DFT results

Ta2O5 (Pmm2), -3.6% uniaxial strain along [010] | PBEsol | mean atomic volume: 12.1 Å³/atom [expt.: unstrained Ta2O5 (Pmmm): volume 12.73 Å³/atom (diffraction)]
PtCuAl3 (P3m1), +1% biaxial strain in the (0001) plane | PBE | lowest zone-centre optic mode frequency (negative when imaginary): 100.8 cm⁻¹